DFT results

- Ca2BiCl (calcium bismuth chloride) (R-3m, no. 166): PET-MAD-S 1.6 (machine-learned potential) (remark: without LO-TO splitting) maximum zone-center phonon frequency (no LO-TO splitting) 210 cm-1
- LiCrO2 (lithium chromium oxide) (Cmcm, no. 63): MACE-MPA-0 (machine-learned potential) (remark: doubtful) frequency of the highest optical mode at Γ in the computed cell 581.6 cm-1
- NbCo3Si4 (R3): PBEsol formation energy per atom -0.46 eV/atom
- CsCoO2 (P4/nmm): r2SCAN+rVV10 (remark: not the ground state; doubtful: it relaxed to a cell whose proportions differ from the given one's by over 8%) cell volume per atom 16.9 A^3/atom
- Sc2O3 (C2/m): LMBJ calculated minimum direct energy gap 5.293 eV; vs experiment: Sc2O3 (Ia-3): band gap = 6.3 eV
- ordered Mg0.4Hg0.2Zn0.4O (R3m, no. 160), under 12 GPa: HSE06 cell volume per atom 11.8 A^3/atom
- NiAs-type barium oxide (P63/mmc, no. 194), under biaxial strain of +2% in the (10-10) plane: r2SCAN lowest Γ-point phonon frequency excluding acoustic modes (imaginary reported as negative) 73.99 cm-1, direction-averaged lattice contribution to the thermal conductivity at 300 K 3.417 W m⁻¹ K⁻¹, lattice thermal conductivity κ⊥ (normal to c) at 300 K 3.290 W m⁻¹ K⁻¹, lattice contribution to the c-axis thermal conductivity at 300 K 3.669 W m⁻¹ K⁻¹, κl,avg (300 K, no isotope scattering) 3.422 W m⁻¹ K⁻¹; vs experiment: unstrained BaO (Fm-3m): thermal conductivity = 3 W/(m K) (300 K, experimental value quoted from Landolt-Börnstein), thermal conductivity = 3 W/(m K) (ceramic, 298 K)
- Sc4SiSe3 (I4/mmm, no. 139), uniaxial [100] strain of +2%: r2SCAN lowest Γ-point phonon frequency excluding acoustic modes (imaginary reported as negative) 99.48 cm-1
- intermetallic FeRh3Ga2 (P4/mmm, no. 123): HSE06 calculated band gap 0.00 eV
- intermetallic NbNiCo4 (F-43m, no. 216): r2SCAN+rVV10 cell volume per atom 11.9 A^3/atom
- ordered Cs0.5Rb0.5NaZrO3 (Amm2, no. 38): MACE-MPA-0 (machine-learned potential) elastic Debye temperature θD 262.1 K
- ScZrSnN (P-3m1): r2SCAN crystallographic density Dx 6.526 g/cm^3, mean nearest-neighbor separation 2.464 Å, a-axis lattice constant 3.293 Å, cell parameter along the c axis 14.57 Å, average distance from the Zr site to its 3 nearest neighbors 2.281 Å
- 3R-silver aluminate: rSCAN calculated minimum direct energy gap 3.339 eV
- Ca2PCl (R-3m): PBEsol lowest Γ-point phonon frequency excluding acoustic modes (imaginary reported as negative) 95.20 cm-1, direction-averaged optical dielectric constant 5.743, average linear thermal expansion coefficient at 300 K 22.91 ×10⁻⁶ K⁻¹, α⊥c(300 K) 19.23 ×10⁻⁶ K⁻¹, CTE ∥ c at 300 K 30.29 ×10⁻⁶ K⁻¹, Gruneisen gamma at 300 K 1.675
- ordered ZnS0.2Se0.8 (R3m, no. 160): PBEsol a-axis lattice constant 3.944 Å, cell parameter along the c axis 48.33 Å, crystallographic density Dx 5.163 g/cm^3, mean nearest-neighbor separation 2.400 Å, minimum first-shell distance around S 2.321 Å, maximum first-shell bond length around sulfur 2.377 Å
- Sc3ZnGa2 (P4/mmm): PBEsol lowest Γ-point phonon frequency excluding acoustic modes (imaginary reported as negative) 108.0 cm-1, phonon-limited in-plane resistivity ρab at 300 K 23.41 micro-ohm cm, phonon-limited resistivity along the c axis at 300 K 42.65 micro-ohm cm, electron-phonon coupling constant λ 0.188, electron mean free path at 300 K 7.982 nm
- Cu3Zn (P63/mmc): r2SCAN N(E) within ~0.2 eV of EF 0.256 states/eV per atom
- InGaAlN3 (Cm), +0.8% biaxial strain in the (010) plane: TM calculated band gap 1.16 eV
- WNbSSe3 (P3m1, no. 156): r2SCAN+D3(BJ) lowest Γ-point phonon frequency excluding acoustic modes (imaginary reported as negative) 23.08 cm-1
- Na2CdI4 (sodium cadmium iodide) (Cmmm, no. 65): PBEsol+D3(BJ) transverse elastic wave velocity in the polycrystal 1.429 km s⁻¹, elastic Debye temperature θD 147.6 K
- K2Ag2ThS4 (potassium silver thorium sulfide) (C2/m, no. 12), uniaxial [100] strain of +0.8%: SevenNet-0 (machine-learned potential) cell volume per atom 25.9 A^3/atom
- intermetallic Sc5Rh (C2/m, no. 12): SOGGA N(E) within ~0.2 eV of EF 1.268 states/eV per atom
- CoNiGe4 (cobalt nickel germanide) (R-3m, no. 166), under 7.5 GPa: PBEsol (remark: without LO-TO splitting) maximum zone-center phonon frequency (no LO-TO splitting) 272 cm-1
- Ag2MgSiS4 (I-42m, no. 121): r2SCAN electron effective mass m* 0.25 m_0